DFT results

According to DFT (r2SCAN), Na2PbO3 (sodium metaplumbate) (C2/c, #15) has a volume of 12.7 Å³ per atom.
At the DFT-PBE level, La3Ru (Pnma, #62) shows a volume of 30.9 Å³ per atom.
According to DFT-PBE, YHfNbO6 (P-1, #2) has a volume of 12.2 Å³ per atom.
According to r2SCAN+U, Sr3MnO4 (Fmmm, #69) has a volume of 16.9 Å³ per atom.
According to DFT-PBEsol, Na3Sr(SO4)2F (Fmm2, #42) has a volume of 13.9 Å³ per atom.
In the lab, KC2N3 (P21/c) shows a volume of 15.18 Å³/atom (diffraction). At the r2SCAN+rVV10 level, KC2N3 (potassium dicyanamide) (Cm, #8) shows a volume of 12.8 Å³ per atom.
According to hybrid DFT (HSE06), Na2TiO3 (C2/c) has a volume of 13.3 Å³ per atom.
At the DFT (r2SCAN) level, Rb2Na3(N3)5 (C2/m, #12) shows a volume of 16.9 Å³ per atom.
At the r2SCAN+D4 level, SbAsClF7 (P-1) shows a volume of 17.1 Å³ per atom.
According to DFT (r2SCAN), VW4GaB2 (I4/mcm, #140) has a volume of 12.5 Å³ per atom.
At the PBE0 level, K2C3O4F6 (Cm, #8) shows a volume of 16.3 Å³ per atom.
According to DFT (r2SCAN), CaZn2 (Fd-3m) has a volume of 19.6 Å³ per atom.
According to r2SCAN+rVV10, Sn(BH4)2 (C2) has a volume of 9.5 Å³ per atom.
At the r2SCAN+rVV10 level, CoRh2Se4 (Cm) shows a volume of 17.9 Å³ per atom.
At the r2SCAN+D4 level, TaAsF8 (P2_1/m, #11) shows a volume of 14.9 Å³ per atom.
At the DFT-PBE level, ZrTi5Sb2 (P-4m2, #115) shows a volume of 18.6 Å³ per atom.